Simulation summary

Al2Cd4AgIr in No. 160 by r2SCAN → near-Fermi-level density of states (DOS, window half-width ≈ 0.2 eV) 0.348 states/eV per atom
PbSiGe2 in P3m1 by r2SCAN (remark: doubtful: the k-mesh, or the interpolation on it, may be too coarse) → near-Fermi-level density of states (DOS, window half-width ≈ 0.2 eV) 0.112 states/eV per atom
Zr3CN2 in No. 71 by PBE → near-Fermi-level density of states (DOS, window half-width ≈ 0.2 eV) 0.285 states/eV per atom
HfGeSi in No. 22 by MS2 → near-Fermi-level density of states (DOS, window half-width ≈ 0.2 eV) 0.307 states/eV per atom
Ti3TaSi4 in No. 47, (100)-plane biaxial strain: +2.4% by WC → near-Fermi-level density of states (DOS, window half-width ≈ 0.2 eV) 0.601 states/eV per atom
Zn2La in No. 191, at p = 3 GPa by PW91 → near-Fermi-level density of states (DOS, window half-width ≈ 0.2 eV) 0.729 states/eV per atom, ⟨vF⟩ 4.461 10⁵ m/s
FeNi in No. 221 by PW91 → near-Fermi-level density of states (DOS, window half-width ≈ 0.2 eV) 1.533 states/eV per atom, ⟨vF⟩ 2.741 10⁵ m/s, spin polarization near the Fermi level -77.66 %, largest single-site spin moment (m_max) 2.767 μB [measured: Fe0.5Ni0.5 (alloy, Fm-3m): ordered moment 2.6 μB (for Fe, neutron diffraction and magnetometry)]
TiWS3Se in P3m1, +1.5% biaxial strain in the (0001) plane, other dimensions held by GFN1-xTB (tight binding) → near-Fermi-level density of states (DOS, window half-width ≈ 0.2 eV) 0.427 states/eV per atom, energy difference ΔE with respect to the unstrained lattice 4.740 meV per atom, average in-plane normal stress (+ tensile, − compressive) 2.851 GPa
AgInPb2 in P-6m2 by PBEsol → near-Fermi-level density of states (DOS, window half-width ≈ 0.2 eV) 0.430 states/eV per atom
TaS2 (tantalum disulfide) in No. 58 by revPBE → near-Fermi-level density of states (DOS, window half-width ≈ 0.2 eV) 0.499 states/eV per atom
NiPdGe2 in No. 31 by r2SCAN → near-Fermi-level density of states (DOS, window half-width ≈ 0.2 eV) 0.303 states/eV per atom
HfZrTi2N4 in Pmm2 by PW91 → near-Fermi-level density of states (DOS, window half-width ≈ 0.2 eV) 0.276 states/eV per atom
TaZrSi2 in No. 26 by PBE+rVV10L → near-Fermi-level density of states (DOS, window half-width ≈ 0.2 eV) 0.418 states/eV per atom
FeB (iron monoboride) in No. 141 by revTPSS → near-Fermi-level density of states (DOS, window half-width ≈ 0.2 eV) 0.594 states/eV per atom, spin polarization near the Fermi level -63.32 %, largest single-site spin moment (m_max) 1.417 μB [measured: FeB (Pnma): ordered moment 1.1 μB (for Fe, 4 K, magnetisation)]
SnMgAs2 in No. 160, uniaxial [0001] strain of -1.5% by PBEsol (remark: doubtful) → near-Fermi-level density of states (DOS, window half-width ≈ 0.2 eV) 0.068 states/eV per atom
hexagonal close-packed yttrium by PBE → near-Fermi-level density of states (DOS, window half-width ≈ 0.2 eV) 1.986 states/eV per atom